Calculated properties

SiO2 (P21/c) was studied in non-SCC DFTB (tight binding), where its atomic volume equals 13.3 A^3/atom. In the lab, SiO2 (P3221) shows a volume of 12.55 Å³/atom (diffraction).
Within PBEsol, a neutral Zn vacancy in Ti2Rh9Zn (P4/mmm) (48-atom cell, from the pure elements) is found to have a defect formation energy of 2.62 eV.
Within r2SCAN+D3(BJ), InGa5TeSeS4 (Cm) is found to have a direction-averaged hole mass m_h (harmonic mean) of 0.421 m0 and a ΔE_mix vs. Cm InGa5TeSe5 and Cm InGa5TeS5 of -3.282 meV atom⁻¹.
Ca6SeTe5 (C2/m, no. 12) was studied in r2SCAN, where its direction-averaged hole mass m_h (harmonic mean) equals 0.366 m0, its G_H equals 27.58 GPa, its E_Hill equals 67.71 GPa, its isotropic Poisson ratio (VRH) equals 0.228, its longitudinal wave velocity of the polycrystalline aggregate equals 4.314 km s⁻¹ and its transverse sound velocity v_t of the polycrystalline aggregate equals 2.562 km s⁻¹.
Within r2SCAN, the (110) surface of Pt4Ni5 (C2/m) (10.0 Å film) is found to have a ⟨d_NN⟩ of 2.529 Å, a z_max − z_min of the slab's atomic positions of 8.893 Å and a separation of the closest pair of atoms of 2.446 Å.
Within r2SCAN+rVV10, a Mn_Si center in 1T-SiTe2 (P-3m1, no. 164) (1/9 substitution) (remark: doubtful) is found to have a N(E) within ~0.4 eV of E_F of 0.328 states/eV per atom and a total spin moment m_s of the cell of 2.649 μ_B.
Within PBEsol, the (11-20) face of Co3Ni3Pd2 (R3m, no. 160) (d_slab = 5.1 Å) is found to have a N(E) within ~0.2 eV of E_F of 1.398 states/eV per atom, a near-E_F spin polarization of -75.82 % and a highest spin moment of any atom of 1.969 μ_B.
Within PBEsol, Heusler Co2MnGa (Fm-3m) is found to have a N(E) within ~0.4 eV of E_F of 0.704 states/eV per atom, a near-E_F spin polarization of 59.40 % and a highest spin moment of any atom of 2.636 μ_B. When it is measured, the ordered moment is 3 μB (L21, for Mn).